LuMoO4 in C2/c | r2SCAN+U | largest atomic magnetic moment 0.49 Bohr magnetons | magnetisation μ<sub>0M</sub> 0.00 T | ferromagnetic stabilization energy relative to the lowest competing magnetic order -3 meV per magnetic atom
SrTi3O4 in P-1 | r2SCAN+U | largest atomic magnetic moment 0.74 Bohr magnetons | magnetisation μ<sub>0M</sub> 0.00 T
LuMnMoO<sub>4</sub> in Imma | r2SCAN+U | largest atomic magnetic moment 4.09 Bohr magnetons | magnetisation μ<sub>0M</sub> 0.00 T | ferromagnetic stabilization energy relative to the lowest competing magnetic order -76.2 meV per magnetic atom
Y<sub>2</sub>ScNi<sub>2</sub>Bi<sub>5</sub> in P3m1 | r2SCAN+rVV10 (remark: the magnetic order is undecided) | largest atomic magnetic moment 0.10 Bohr magnetons | magnetisation μ<sub>0M</sub> 0.00 T | modulus of the electron spin polarization P(E<sub>F</sub>) 9 % | ferromagnetic stabilization energy relative to the lowest competing magnetic order 1 meV per magnetic atom
Cu<sub>2</sub>FeF<sub>6</sub> in P2<sub>1</sub>/c | r2SCAN+U | largest atomic magnetic moment 3.50 Bohr magnetons | ferromagnetic stabilization energy relative to the lowest competing magnetic order -8 meV per magnetic atom
Mn<sub>2</sub>AlSn<sub>3</sub>Si<sub>3</sub> in I4mm | r2SCAN | largest atomic magnetic moment 0.52 Bohr magnetons | magnetisation μ<sub>0M</sub> 0.00 T | modulus of the electron spin polarization P(E<sub>F</sub>) 0.00 % | ferromagnetic stabilization energy relative to the lowest competing magnetic order -134 meV per magnetic atom
Zr<sub>3</sub>FeC in Cmcm | r2SCAN | largest atomic magnetic moment 2.56 Bohr magnetons | magnetisation μ<sub>0M</sub> 0.00 T | modulus of the electron spin polarization P(E<sub>F</sub>) 0.00 % | ferromagnetic stabilization energy relative to the lowest competing magnetic order -80 meV per magnetic atom
MgMnFeS<sub>3</sub> in Cc | r2SCAN+rVV10 | largest atomic magnetic moment 4.10 Bohr magnetons | magnetisation μ<sub>0M</sub> 0.09 T | ferromagnetic stabilization energy relative to the lowest competing magnetic order -147 meV per magnetic atom
MnFePd2 in Cmmm | r2SCAN | largest atomic magnetic moment 4.08 Bohr magnetons | magnetisation μ<sub>0M</sub> 0.00 T | modulus of the electron spin polarization P(E<sub>F</sub>) 0.00 % | ferromagnetic stabilization energy relative to the lowest competing magnetic order -23 meV per magnetic atom
Ni<sub>2</sub>Rh<sub>2</sub>O<sub>5</sub> in P321 | r2SCAN+U | largest atomic magnetic moment 1.65 Bohr magnetons | magnetisation μ<sub>0M</sub> 0.00 T | ferromagnetic stabilization energy relative to the lowest competing magnetic order -73 meV per magnetic atom
SrCoMoN<sub>3</sub> in Pna2<sub>1</sub> | r2SCAN | largest atomic magnetic moment 1.78 Bohr magnetons | magnetisation μ<sub>0M</sub> 0.28 T | modulus of the electron spin polarization P(E<sub>F</sub>) 100 % | ferromagnetic stabilization energy relative to the lowest competing magnetic order 17 meV per magnetic atom
TaMn<sub>2</sub>Fe<sub>6</sub> in I4<sub>1</sub>/amd | r2SCAN | largest atomic magnetic moment 3.54 Bohr magnetons | magnetisation μ<sub>0M</sub> 1.97 T | modulus of the electron spin polarization P(E<sub>F</sub>) 54 % | ferromagnetic stabilization energy relative to the lowest competing magnetic order 68 meV per magnetic atom
Ti<sub>3</sub>Ta<sub>3</sub>Mn<sub>6</sub>Ge<sub>5</sub>Si in P-62m | r2SCAN | largest atomic magnetic moment 3.11 Bohr magnetons | magnetisation μ<sub>0M</sub> 0.00 T | modulus of the electron spin polarization P(E<sub>F</sub>) 0.00 % | ferromagnetic stabilization energy relative to the lowest competing magnetic order -5 meV per magnetic atom
Tm<sub>4</sub>LuOsTe<sub>4</sub> in P-1 | r2SCAN+rVV10 (remark: 4f moments left out) | largest atomic magnetic moment 0.04 Bohr magnetons | magnetisation μ<sub>0M</sub> 0.02 T | modulus of the electron spin polarization P(E<sub>F</sub>) 22 %
Zr<sub>2</sub>RuO<sub>6</sub> in Pca2<sub>1</sub> | r2SCAN | largest atomic magnetic moment 0.98 Bohr magnetons | magnetisation μ<sub>0M</sub> 0.00 T | ferromagnetic stabilization energy relative to the lowest competing magnetic order -49.1 meV per magnetic atom
Mo<sub>4</sub>RuB<sub>4</sub> in C2/m | r2SCAN (remark: the magnetic order is undecided) | largest atomic magnetic moment 0.26 Bohr magnetons | magnetisation μ<sub>0M</sub> 0.00 T | modulus of the electron spin polarization P(E<sub>F</sub>) 0.00 % | ferromagnetic stabilization energy relative to the lowest competing magnetic order -0.5 meV per magnetic atom
BaCoTe3 (barium cobalt telluride) in Pbcm | r2SCAN | largest atomic magnetic moment 2.17 Bohr magnetons | magnetisation μ<sub>0M</sub> 0.00 T | ferromagnetic stabilization energy relative to the lowest competing magnetic order -64 meV per magnetic atom
YMn3O5 in P63/mmc | r2SCAN | largest atomic magnetic moment 3.93 Bohr magnetons | magnetisation μ<sub>0M</sub> 0.00 T
Pb<sub>2</sub>ScOsO<sub>6</sub> in Ima2 | r2SCAN | largest atomic magnetic moment 0.79 Bohr magnetons | magnetisation μ<sub>0M</sub> 0.00 T | modulus of the electron spin polarization P(E<sub>F</sub>) 0.00 %
Cr<sub>4</sub>InGeC<sub>2</sub> in P6<sub>3</sub>/mmc | r2SCAN | largest atomic magnetic moment 2.08 Bohr magnetons | magnetisation μ<sub>0M</sub> 0.02 T | modulus of the electron spin polarization P(E<sub>F</sub>) 1 % | ferromagnetic stabilization energy relative to the lowest competing magnetic order -79 meV per magnetic atom
CaVC in Pnma | r2SCAN | largest atomic magnetic moment 1.19 Bohr magnetons | magnetisation μ<sub>0M</sub> 0.00 T | modulus of the electron spin polarization P(E<sub>F</sub>) 0.00 % | ferromagnetic stabilization energy relative to the lowest competing magnetic order -45 meV per magnetic atom
Nd3Tb3CrSbTe in P-6 | PBEsol (remark: 4f moments left out) | largest atomic magnetic moment 2.30 Bohr magnetons | magnetisation μ<sub>0M</sub> 0.00 T | modulus of the electron spin polarization P(E<sub>F</sub>) 0.00 % | ferromagnetic stabilization energy relative to the lowest competing magnetic order -31 meV per magnetic atom
Mn<sub>2</sub>GeSi in P2<sub>1</sub> | PBEsol | largest atomic magnetic moment 1.06 Bohr magnetons | magnetisation μ<sub>0M</sub> 0.49 T | modulus of the electron spin polarization P(E<sub>F</sub>) 71 % | ferromagnetic stabilization energy relative to the lowest competing magnetic order 21 meV per magnetic atom [lab value: MnSi0.5Ge0.5 (alloy, B20 cubic chiral, P213): saturation moment per atom = 0.5 μB (high-field magnetization)]
Sr<sub>2</sub>Co<sub>2</sub>ScN<sub>3</sub> in C2/m | r2SCAN | largest atomic magnetic moment 1.73 Bohr magnetons | magnetisation μ<sub>0M</sub> 0.00 T | modulus of the electron spin polarization P(E<sub>F</sub>) 0.00 % | ferromagnetic stabilization energy relative to the lowest competing magnetic order -254.5 meV per magnetic atom
YMnInO<sub>5</sub> in P4/nmm | r2SCAN+U (remark: the magnetic order is undecided) | largest atomic magnetic moment 2.45 Bohr magnetons | magnetisation μ<sub>0M</sub> 0.00 T | ferromagnetic stabilization energy relative to the lowest competing magnetic order -1 meV per magnetic atom
lithium iron sulfate fluoride in P-1 | r2SCAN+U | largest atomic magnetic moment 3.48 Bohr magnetons | magnetisation μ<sub>0M</sub> 0.00 T | ferromagnetic stabilization energy relative to the lowest competing magnetic order -4 meV per magnetic atom
Rb<sub>4</sub>Ba<sub>6</sub>Ni<sub>5</sub>Ir<sub>5</sub>O<sub>30</sub> in P-3m1 | r2SCAN (remark: the magnetic order is undecided) | largest atomic magnetic moment 1.78 Bohr magnetons | magnetisation μ<sub>0M</sub> 0.36 T | ferromagnetic stabilization energy relative to the lowest competing magnetic order 0.0 meV per magnetic atom
Co<sub>3</sub>MnF<sub>12</sub> in P-1 | r2SCAN+U | largest atomic magnetic moment 3.11 Bohr magnetons | magnetisation μ<sub>0M</sub> 0.37 T | ferromagnetic stabilization energy relative to the lowest competing magnetic order -56 meV per magnetic atom
Ti<sub>2</sub>MnFeRuCu in P4/mmm | r2SCAN (remark: the magnetic order is undecided) | largest atomic magnetic moment 3.73 Bohr magnetons | magnetisation μ<sub>0M</sub> 0.20 T | modulus of the electron spin polarization P(E<sub>F</sub>) 3 % | ferromagnetic stabilization energy relative to the lowest competing magnetic order -36 meV per magnetic atom
FeZnGaGe in P2<sub>1</sub>/c | r2SCAN (remark: the magnetic order is undecided) | largest atomic magnetic moment 0.69 Bohr magnetons | magnetisation μ<sub>0M</sub> 0.00 T | modulus of the electron spin polarization P(E<sub>F</sub>) 0.00 % | ferromagnetic stabilization energy relative to the lowest competing magnetic order -3.6 meV per magnetic atom
Fe2MoO6 in Cmc21 | HSE06 | largest atomic magnetic moment 3.70 Bohr magnetons | magnetisation μ<sub>0M</sub> 0.00 T | ferromagnetic stabilization energy relative to the lowest competing magnetic order -170 meV per magnetic atom
MgRu in C2 | r2SCAN | largest atomic magnetic moment 0.61 Bohr magnetons | magnetisation μ<sub>0M</sub> 0.00 T | modulus of the electron spin polarization P(E<sub>F</sub>) 0.00 % | ferromagnetic stabilization energy relative to the lowest competing magnetic order -10 meV per magnetic atom